Computed values

| formula | space group | system | functional | remark | highest phonon wavenumber at q = 0 (without LO–TO splitting) [cm^-1] | expt. |
|---|---|---|---|---|---|---|
| hafnium oxide | Pca21 | biaxial ε_∥ = +2%, (100) plane | DFT-r2SCAN | without LO-TO splitting | 715 | unstrained HfO2 (monoclinic, P21/c): highest zone-centre phonon 774 cm⁻¹ (highest Raman-active mode, Raman spectroscopy) |
| AgNaCdSiS4 | I-4 | - | DFT-r2SCAN | without LO-TO splitting | 517 | - |
| TaW3Nb2 | Cmm2 | - | PET-MAD-S 1.6 (machine-learned potential) | without LO-TO splitting | 188 | - |
| InCuHgSiS4 | I-4 | keeping the AgCuHgSiS4 lattice | DFT-r2SCAN | without LO-TO splitting | 528 | - |
| PbHg2ZnTe4 | Pmm2 | - | DFT-r2SCAN | without LO-TO splitting | 188 | - |
| Cu2SnTe3 | Imm2 | +2% biaxial strain in the (010) plane | PET-OMAD-S (machine-learned potential) | without LO-TO splitting | 174 | - |
| Mg3Rh2Au | Cmmm | - | PET-OMat-S (machine-learned potential) | without LO-TO splitting | 300 | - |
| KHBr2 | R-3m | -1.2% uniaxial deformation along [1-100] | PET-OMat-S (machine-learned potential) | without LO-TO splitting | 887 | - |
| Mg3In2O6 | R3m | - | PET-MAD-S 1.6 (machine-learned potential) | without LO-TO splitting | 704 | - |
| LaScNi2Sn2 | P-3m1 | 3 GPa | DFT-PBEsol | without LO-TO splitting | 240 | - |
| MgPb2I6 | C2/m | +1.5% uniaxial deformation along [010] | HSE06+D3(BJ) | without LO-TO splitting | 218 | - |
| TiNbNi2Zn2 | P-3m1 | - | GAM | without LO-TO splitting | 320 | - |
| KLiTl2O2 | Cm | - | DFT-PBEsol | without LO-TO splitting | 428 | - |
| CsTlCu2Br3Cl | P1 | +2.4% (001) biaxial strain, out-of-plane dimension fixed | DFT-r2SCAN | without LO-TO splitting | 353 | - |
| wolframite-type magnesium tungstate | P2/c | - | DFT-PBEsol | without LO-TO splitting | 907 | highest zone-centre phonon 916.8 cm⁻¹ (wolframite, single crystal, Raman scattering) |
| rhombohedral LaGaO3 | R-3c | +2.4% uniaxial strain along [1-100] | DFT-PBEsol | without LO-TO splitting | 686 | - |
| KY2NbO6 | C2/m | - | DFT-PBEsol | without LO-TO splitting | 789 | - |
| Cs3AsO4 | P63 | on the lattice of Tl3AsO4 | DFT-r2SCAN | without LO-TO splitting | 809 | - |
| chalcopyrite zinc germanium arsenide | - | biaxial ε_∥ = +1.2%, (110) plane | DFT-r2SCAN | without LO-TO splitting | 268 | unstrained ZnGeAs2 (I-42d): highest zone-centre phonon 276 cm⁻¹ (room-temperature micro-Raman) |
| SiGe3 | R3m | biaxial ε_∥ = +1.5%, (0001) plane | DFT-PBEsol | without LO-TO splitting | 389 | - |
| Zr3C | Immm | - | DFT-r2SCAN | without LO-TO splitting | 569 | - |
| barium disilicide | P6/mmm | +0.5% uniaxial deformation along [11-20] | DFT (LDA) | without LO-TO splitting | 439 | BaSi2 (orthorhombic, Pnma): highest zone-centre phonon 486 cm⁻¹ (film, Raman microscopy) |
| delafossite silver aluminate | R-3m | biaxial ε_∥ = +1.6%, (10-10) plane | r2SCAN+D4 | without LO-TO splitting | 689 | unstrained AgAlO2 (3-layer polytype, R-3m): highest zone-centre phonon 711 cm⁻¹ (powder, Raman) |
| NbTa2Mo | Fm-3m | - | DFT-PBEsol | without LO-TO splitting | 218 | - |